CsO4Br (space group F-43m) / DFT-LDA / average volume per atom: 19 Å^3/atom [experiment: CsO4Br (I41/amd): volume 20.42 Å³/atom (diffraction)]
HgSbOSe (space group C2) / DFT-LDA / average volume per atom: 20 Å^3/atom
YAu2Ga2 (space group I4/mmm) / DFT-LDA / average volume per atom: 19 Å^3/atom
Ba2SbBr (space group P4/mmm) / MACE-MPA-0 (machine-learned potential) (remark: without LO-TO splitting) / highest-frequency Γ mode without LO–TO splitting: 111 cm-1
Ag5Cu (space group P4/mmm) / PET-OMAD-S (machine-learned potential) / elastic constant C44: 59.36 GPa / Hill-averaged Poisson ratio: 0.364 / speed of sound (longitudinal, polycrystalline): 3.961 km s⁻¹ / vt (polycrystal): 1.833 km s⁻¹ / Debye temperature from elastic wave velocities: 245.3 K
BeZn2CdTe4 (space group Pm) / HSE / average volume per atom: 29 Å^3/atom
scheelite-type CaMoO4 (space group I41/a) / r2SCAN0 / theoretical Eg: 6.1 eV [experiment: band gap 4.76 eV (single crystal, optical absorption edge)]
Be2CdHgSe4 (space group I-4) / GGA-PBEsol / wavenumber of the lowest-lying optical phonon at the Brillouin zone centre (negative if imaginary): 45.76 cm-1 / relative permittivity εr (electronic contribution, averaged over directions): 7.972 / isotropically averaged refractive index n(λ → ∞): 2.823